rhombohedral Sb₂Se₂Te (R3m), two-dimensional (2D) nanosheet, 2 monolayers | PBE+D3(BJ) | mean distance to the nearest neighbour: 2.908 Å | height between the outermost atoms: 16.57 Å | mean spacing of the layers: 9.608 Å
quartz (silica) (P3₂21) | SevenNet-l3i5 (machine-learned potential) | formation energy: -2.79 eV per atom [experimental value: formation enthalpy -910.9 kJ/mol (298 K, Kubaschewski thermochemical tables)]
CsBC7 (Amm2), neutral B vacancy, 36-atom cell, from the pure elements | WC (remark: doubtful: it includes the strain energy of another functional's geometry) | formation energy: 6.60 eV
monoclinic MnFe₂Co₂(001) surface (C2/m), 9.1 Å thick film | PBE | net magnetic moment: 2.32 μB per atom
tetragonal CuO (cupric oxide) (P4₂/mmc), (101) surface plane, 7.7 Å thick film | rev-vdW-DF2 | density of states within about 0.2 eV of the Fermi level: 0.693 states/eV per atom
hexagonal NbMoN₂ (P6̄m2) | PBE | lattice constant a: 2.959 Å | lattice constant c: 5.503 Å | density: 8.632 g/cm³ | mean distance to the nearest neighbour: 2.186 Å | shortest distance between two atoms: 2.178 Å
TiSnS4 (Imma), (110) surface, 10.2 Å film | MACE-MPA-0 (machine-learned potential) | surface energy: 0.32 J/m²
monoclinic LaYO₃ (lanthanum yttrium oxide) (P2₁/m), (010) surface plane, 5.6 Å thick film | WC | ionization potential: 3.65 eV